First-principles data

Formula  Symmetry  Case  Theory  Remark  Result  observed
trigonal GeSi<sub>3</sub>C<sub>4</sub>  #156  fixed SnSi<sub>3</sub>C<sub>4</sub> cell  HSE06@PBE  -  calculated E<sub>g</sub>^dir 4.244 eV  -
trigonal Ge<sub>2</sub>Ga<sub>2</sub>Te<sub>5</sub>  #164  (0001) biaxial strain, ε = -2%  rev-vdW-DF2  doubtful  density of states N(E) averaged over approximately E<sub>F</sub> ± 0.2 eV 0.419 states/eV per atom; energy relative to the unstrained structure 5.690 meV/atom  -
A15 V<sub>3</sub>Pt  #223  +1% uniaxial deformation along [001]  PET-OMat-S (machine-learned potential)  -  V/N 14.0 Å3/atom  unstrained V3Pt (Pm-3n): volume 13.89 Å³/atom (diffraction)
SnSi7C8  Pm  -0.75% biaxial strain in the (001) plane  GFN1-xTB (tight binding)  -  V/N 11.4 Å3/atom  -
trigonal intermetallic Ni<sub>2</sub>HgSn  #164  -  PET-OMat-S (machine-learned potential)  -  compression modulus 108 GPa  -
InGa2AlSe6  R3  +1.6% biaxial strain in the (0001) plane  GGA-PBEsol  -  V/N 22.5 Å3/atom  -
orthorhombic indium gallium aluminum antimonide In<sub>2</sub>GaAl<sub>2</sub>Sb<sub>5</sub>  #44  -  GGA-PBE  -  V/N 32.5 Å3/atom  -
monoclinic yttrium scandium nitride Y<sub>2</sub>Sc<sub>3</sub>N<sub>5</sub>  #12  -1.6% uniaxial deformation along [100]  GGA-PBEsol  -  V/N 12.3 Å3/atom  -
monoclinic magnesium hafnium oxide MgHfO<sub>3</sub>  #8  -  GGA-PBE  -  theoretical density 7.548 g/cm3; mean NN distance 2.053 Å; a-axis length 12.96 Å; cell parameter along the b axis 3.198 Å; cell length c 5.329 Å; lattice angle β of the conventional cell 91.99 degrees  -
TiWAlC  P63mc  -  DFT-LDA  -  density of states N(E) averaged over approximately E<sub>F</sub> ± 0.4 eV 0.402 states/eV per atom; ΔE vs. P-3m1 order -90.78 meV/atom  -
monoclinic ordered CdTe0.25Se0.25S0.5  Cm  -  GGA-PBE  doubtful: it includes the strain energy of another functional's geometry  E<sub>f</sub> -0.57 eV per atom  -
rhombohedral hafnium titanium nitride Hf<sub>3</sub>Ti<sub>2</sub>N<sub>5</sub>  #166  -0.5% uniaxial deformation along [11-20]  GGA-PBE  -  density of states N(E) averaged over approximately E<sub>F</sub> ± 0.2 eV 0.397 states/eV per atom; energy relative to the unstrained structure 0.312 meV/atom; uniaxial stress σ (positive in tension) -1.901 GPa  -